Simulation summary

At the DFT-PBEsol level, rutile SnO₂ (P4₂/mnm) (biaxially strained by +1.5% in the (100) plane) shows a volume of 12.3 Å³ per atom. As measured, unstrained SnO2 (P42/mnm) has a volume of 11.92 Å³/atom (diffraction).
At the DFT-r2SCAN level, the Rh-Zn-Ga-Sn compound Rh₆ZnGaSn₄ (P6/mmm) shows a volume of 18.7 Å³ per atom.
According to rSCAN, the Y-In-Zn compound Y₄InZn (P4/mmm) (using the Y₄AuZn cell parameters) has a density of states within about 0.2 eV of the Fermi level of 1.093 states/eV per atom.
At the B3LYP level, MoLuO₄I (C2/m) shows a lowest optical phonon at the zone centre (negative if imaginary) of 31.19 cm⁻¹.